MnCoRh6 (space group P4/mmm), on the lattice of MnCoPt6
functional: LDA (VWN)
mean density of states in a window of roughly ±0.2 eV centred on E_F: 1.673 states/eV per atom
spin polarization near the Fermi level: 26.50 %
highest spin magnetic moment among all atomic sites: 3.410 μB

PdPtCo2O4 (space group C2/m), +3% uniaxial strain along [001]
functional: PBE
mean density of states in a window of roughly ±0.2 eV centred on E_F: 0.214 states/eV per atom
axial stress under uniaxial loading (tensile positive): 7.272 GPa

L10 TiGa (space group P4/mmm), +2.4% biaxial strain in the (001) plane
functional: SCAN
mean density of states in a window of roughly ±0.2 eV centred on E_F: 0.671 states/eV per atom
average v_F: 4.544 10⁵ m/s
strain-induced change in total energy: 10.70 meV atom⁻¹
mean biaxial stress (tension positive): 4.585 GPa

Pd2AuIn (space group Fm-3m), at 5 GPa
functional: PBEsol
volume per atom: 16 Å³ per atom

ceria (CeO2)
functional: PBE0
calculated band gap: 4.2 eV
experimental value: band gap 3.2 eV (fluorite, single crystal, UV-visible absorption)

SrCrGe3O9 (space group Cc)
functional: PBE+U
highest spin magnetic moment among all atomic sites: 2.110 μB

In2SeS (space group Pmn2_1)
functional: PBE
bulk modulus K: 18 GPa

Li6CoSb2 (space group P-62m)
functional: PBEsol
remark: doubtful
mean density of states in a window of roughly ±0.2 eV centred on E_F: 0.610 states/eV per atom

polar orthorhombic ZrO2, -3.6% biaxial strain in the (100) plane
functional: PBE
electron effective mass: 1.09 m₀

α-quartz SiO2 (space group P3_221)
functional: PBE+D3
remark: doubtful: it includes the strain energy of another functional's geometry
formation energy per atom: -2.9 eV per atom
experimental value: formation enthalpy -911 kJ/mol (α quartz, 298.15 K)

ScInO3 (space group R3c)
functional: PBEsol
c13: 118.7 GPa
c33: 230.0 GPa
c44: 71.26 GPa

Nb2V2WMo (space group C2/m), on the lattice of Zr2V2WMo
functional: PBE
mean nearest-neighbour (NN) spacing: 2.784 angstrom
mean distance between the niobium site and the 16 closest atoms: 3.141 angstrom

TiRu3O8 (space group C2/m)
functional: optB88-vdW
formation energy per atom: -1.9 eV per atom

Sr4Bi2PN (space group Amm2)
functional: r2SCAN
crystallographic density D_x: 5.458 g cm⁻³
mean nearest-neighbour (NN) spacing: 2.878 angstrom
lattice parameter a: 5.642 angstrom
b: 4.085 angstrom
c-axis length: 21.47 angstrom
mean distance between the bismuth site and the 2 closest atoms: 3.187 angstrom

Pb2TiMnO6 (space group P4/mmm)
functional: SevenNet-l3i5 (machine-learned potential)
volume per atom: 12 Å³ per atom

Eu2Hg6Al3 (space group R-3c)
functional: PBE+U
volume per atom: 24 Å³ per atom

Ag3Cu2NiSn2 (space group Pm), +4.5% biaxial strain in the (001) plane
functional: PBEsol
lattice parameter a: 5.165 angstrom
b: 4.675 angstrom
c-axis length: 5.497 angstrom
crystallographic density D_x: 9.348 g cm⁻³
mean nearest-neighbour (NN) spacing: 2.677 angstrom
minimum first-shell coordination distance d_min of Ni: 2.587 angstrom

Hf2S3Se (space group P3m1)
functional: MACE-MPA-0+D3(BJ) (machine-learned potential)
bulk modulus K: 40 GPa

BaNbPt4 (space group F-43m)
functional: PET-OMat-S (machine-learned potential)
volume per atom: 20 Å³ per atom

demicheleite-(I) (BiSI), +3% uniaxial strain along [010]
functional: r²SCAN+D4
remark: without LO-TO splitting
ω_max(Γ): 299 cm-1
experimental value: BiSI (Pnma): highest zone-centre phonon 284 cm⁻¹ (film, Raman)

ZrNbH4 (space group R-3m)
functional: PET-OMat-S (machine-learned potential)
remark: without LO-TO splitting
ω_max(Γ): 1342 cm-1

Mn3S2Se (space group I-4m2), spins ferromagnetic
functional: LDA
calculated band gap: 0.0 eV

Ba2Sn (space group Pnma)
functional: HSE06
calculated band gap: 0.4 eV

HfSnSi2O8 (space group P2), +2% biaxial strain in the (010) plane
functional: PBE
electron effective mass: 0.45 m₀

MgCdTe2 (space group R3m)
functional: PBE
lattice parameter a: 4.646 angstrom
c-axis length: 22.68 angstrom
crystallographic density D_x: 4.604 g cm⁻³
mean nearest-neighbour (NN) spacing: 2.831 angstrom
shortest Cd nearest-neighbor distance: 2.860 angstrom

CuInO2 (space group P6_3/mmc), on the lattice of CuScO2
functional: PBEsol
G_VRH: 23.38 GPa
Hill-averaged Young's modulus: 67.38 GPa
c11: 230.1 GPa
c12: 121.0 GPa
c13: 171.9 GPa

fluorite-type CoSi2 (space group Fm-3m), +3% uniaxial strain along [110]
functional: PBE
remark: without LO-TO splitting
ω_max(Γ): 342 cm-1

Pb3CdSe4 (space group C2/m), +3% biaxial strain in the (100) plane, other dimensions held
functional: PBE
remark: doubtful
m_h* (harmonic average over directions): 0.252 m₀

GaAlO3 (space group R32)
functional: LDA
remark: without LO-TO splitting
ω_max(Γ): 720 cm-1

TiIr2PtSi4 (space group Pm), -2% uniaxial strain along [010]
functional: r2SCAN
mean density of states in a window of roughly ±0.2 eV centred on E_F: 0.441 states/eV per atom
strain-induced change in total energy: 1.544 meV atom⁻¹
axial stress under uniaxial loading (tensile positive): -1.551 GPa

MoSeTe (space group R3m)
functional: SevenNet-0+D3(BJ) (machine-learned potential)
G_VRH: 19.00 GPa
Hill-averaged Young's modulus: 50.92 GPa
c11: 115.7 GPa
c12: 67.77 GPa
c13: 20.46 GPa
c33: 67.01 GPa

ZrS2, two-dimensional structure
functional: HSE06@PBE
ionisation energy: 6.9 eV